Simulation summary

formula, symmetry, system, method, remark, result, experimental value
B2 VRu, -, -, DFT (PBEsol), -, density of states within about 0.2 eV of the Fermi level 1.533 states/eV per atom; mean Fermi velocity 3.140 10⁵ m/s; shear modulus (Hill average) 85.44 GPa; Young's modulus (Hill average) 232.4 GPa; elastic constant C11 356.9 GPa; elastic constant C12 236.8 GPa, -
La₄Mn₃NiSi₄, "Pmm2, no. 25", -, DFT (PBEsol), -, net magnetic moment 0.3 μB per atom, -
Al₃PAs₂, "P3m1, no. 156", -, revPBE, -, mean electron effective mass 0.34 electron masses, -
kesterite Cu₂HgSnS₄, -, -, PBE+U, doubtful: it includes the strain energy of another functional's geometry, energy relative to the I-42m structure 5.24 meV/atom, -
PdPt₃Ge₄, "Pm, no. 6", -, r2SCAN meta-GGA, -, theoretical band gap 0.0 eV, -
TaVO₅, "P2₁/m, no. 11", -, r2SCAN meta-GGA, -, mean electron effective mass 2.86 electron masses, -
Mg2ZnCl6, C2/m, -1% biaxial strain in the (100) plane, HSE06@PBE, -, theoretical band gap 6.1 eV, -
ScCu2GaO4, P-3m1, -3% biaxial strain in the (0001) plane, HSE06 hybrid DFT, -, theoretical smallest direct gap 3.675 eV, -
AlCNi₃, "Pm-3m, no. 221", -, r2SCAN meta-GGA, -, volume 10 Å³ per atom, -
NdSb, I4/mmm, -, DFT (PBE), -, density of states within about 0.4 eV of the Fermi level 4.676 states/eV per atom; largest spin moment on one atom 3.244 μB, "NdSb (phase not stated): ordered moment = 2.99 μB (for Nd, 4.2 K)"
LiAlSn₂O₆, "R3, no. 146", biaxially strained by -1.2% in the (0001) plane, r2SCAN meta-GGA, -, theoretical smallest direct gap 3.477 eV, -
CoNi₄Pd₅, "P-6m2, no. 187", -, EAM (force field), -, bulk modulus 157 GPa, -
ZrLiPb2, P4/nmm, -, LAK, -, density of states within about 0.2 eV of the Fermi level 0.491 states/eV per atom, -
PdTeSe, "C2/m, no. 12", +0.75% uniaxial strain parallel to [010], DFT (PBE), -, longest distance from Pd to its first shell of neighbours 2.707 Å; mean transverse strain -0.266 %, -
Pd₈Ge₃Si, "Pmm2, no. 25", P = 4 GPa, DFT (PBEsol), -, density of states within about 0.4 eV of the Fermi level 0.439 states/eV per atom, -
GeC₅, "P3m1, no. 156", biaxially strained by +2.4% in the (0001) plane, r2SCAN meta-GGA, -, "hole mass (harmonic mean over directions) 0.404 m_e; energy relative to the unstrained cell 18.38 meV/atom; mean in-plane stress, positive in tension 15.44 GPa", -
BaCaHf₂O₆, "Pmm2, no. 25", keeping the BaCaTi₂O₆ lattice, DFT (PBE), -, mean distance to the nearest neighbour 2.084 Å; mean distance from the Hf site to its 5 nearest neighbours 1.976 Å, -
TiGeO₄, "R-3m, no. 166", -, r2SCAN meta-GGA, -, density 2.257 g/cm³; mean distance to the nearest neighbour 1.748 Å; lattice constant a 5.782 Å; lattice constant c 28.14 Å; mean distance from the Ti site to its 4 nearest neighbours 1.802 Å, -
GeSi3, P21/m, at 3 GPa, DFT (PBE), -, lattice constant a 6.363 Å; lattice constant b 3.852 Å; lattice constant c 6.668 Å; density 3.188 g/cm³; mean distance to the nearest neighbour 2.353 Å; shortest distance from Ge to its first shell of neighbours 2.374 Å, -
GaY₂As₃, "Cmcm, no. 63", P = 6 GPa, MACE-MPA-0 (machine-learned potential), -, volume 25 Å³ per atom, -
hcp zirconium, -, P = 2 GPa, EAM (force field), -, volume 23 Å³ per atom, Zr (P63/mmc) at ambient pressure: volume = 23.28 Å³/atom (diffraction)
W₂MoReS₈, "P-6m2, no. 187", -, PBE+D3(BJ), -, volume 17 Å³ per atom, -
alpha-germanium monotelluride, -, biaxially strained by +1.5% in the (0001) plane, DFT (PBE), -, "hole mass (harmonic mean over directions) 0.248 m_e; energy relative to the unstrained cell 3.264 meV/atom; mean in-plane stress, positive in tension 1.273 GPa", "GeTe (R3m): hole mass = 0.3 m_e (2e+20 carriers per cm³, density-of-states)"
ilmenite-type LN, "R-3, no. 148", -, DFT (PBEsol), -, hole mass (harmonic mean over directions) 1.753 m_e, -
Ti₃VO₆, "R3, no. 146", -, r2SCAN meta-GGA, doubtful, density of states within about 0.2 eV of the Fermi level 0.204 states/eV per atom; spin polarisation near the Fermi level -91.62 %, -
Al₂AsSb, "R3m, no. 160", biaxially strained by +1% in the (0001) plane, r²SCAN+rVV10, -, volume 26 Å³ per atom, -
HfCd₂, "P6₃/mmc, no. 194", biaxially strained by -2% in the (0001) plane, DFT (PBEsol), -, "density of states within about 0.4 eV of the Fermi level 0.939 states/eV per atom; energy relative to the unstrained cell 10.88 meV/atom; mean in-plane stress, positive in tension -4.363 GPa", -
Ag₃In, "P-3m1, no. 164", "+2.4% (0001) biaxial strain, out-of-plane dimension fixed", DFT-LDA, doubtful, mean Fermi velocity 11.29 10⁵ m/s, -
PdRuSi₂, "P2₁/m, no. 11", biaxially strained by +2% in the (001) plane, DFT (PBE), -, longest distance from Si to its first shell of neighbours 3.185 Å; strain normal to the (001) plane -1.527 %, -
CrTaS₂Se₂, "P3m1, no. 156", -, r²SCAN+rVV10, -, volume 19 Å³ per atom, -
InLuO3, R32, on the lattice of GaLuO3, DFT (PBEsol), -, theoretical band gap 2.6 eV, -
AlB₃N₂P₂, "P3m1, no. 156", biaxially strained by +2.4% in the (0001) plane, PBE+D3(BJ), -, "density of states within about 0.2 eV of the Fermi level 0.192 states/eV per atom; mean in-plane stress, positive in tension 10.49 GPa", -